Calculated properties

crystal, space group, case, experiment, functional, remark, result
MgTe, F-43m, -, MgTe (P63mc): volume 33.00 Å³/atom (diffraction), PBE+D3, -, volume 33.9 Å³ per atom
Fe2WMoO8, P2, -1.6% biaxial strain in the (010) plane, -, PBE, -, net moment 0.67 μB per atom
8H-zinc sulphide, -, +1.5% uniaxial strain along [0001], "unstrained ZnS (8H, P63mc): a = 3.82, c = 24.96 Å; unstrained ZnS (phase not stated): density 4.079 g/cm³ (300 K)", PBE, -, lattice constant a 3.833 Å; lattice constant c 25.52 Å; density 3.986 g/cm³; mean distance to the nearest neighbour 2.359 Å; shortest distance from S to its first shell of neighbours 2.359 Å; longest distance from S to its first shell of neighbours 2.376 Å
indium monotelluride, -, "two-dimensional crystal, +1% biaxial strain in its plane", -, LDA, -, computed smallest direct gap 1.139 eV
magnesium tin nitride, R3m, -, "MgSnN2 (alloy, Fm-3m): band gap 2.3 eV", HSE06, -, computed band gap 0.59 eV
HfPtSe4, P2/m, -1.5% biaxial strain in the (100) plane, -, rev-vdW-DF2, doubtful: so small a gap may close between the k-points, computed band gap 0.04 eV
ZrVW, Imma, "+2.4% biaxial strain in the (010) plane, other dimensions held", -, PET-OMAD-S (machine-learned potential), -, "energy relative to the unstrained cell 21.13 meV/atom; mean in-plane stress, positive in tension 7.793 GPa"
Sn2GeSi, P-4m2, -0.5% biaxial strain in the (001) plane, -, PET-OMat-S (machine-learned potential), -, volume 28.8 Å³ per atom
Sc4InAl2N7, R3m, +0.75% uniaxial strain along [1-100], -, PBE, -, mean transverse strain -0.176 %
Ta2Nb3C5, P-6m2, -, -, PBEsol, -, volume 11.3 Å³ per atom
RhCo, P-6m2, -, -, PBEsol, doubtful: it includes the strain energy of another functional's geometry, energy of formation 0.08 eV per atom
2H delafossite GaCuO2, -, -, "GaCuO2 (Pna21): band gap 1.47 eV (powder, diffuse reflectance absorption edge)", vdW-DF, -, computed smallest direct gap 1.319 eV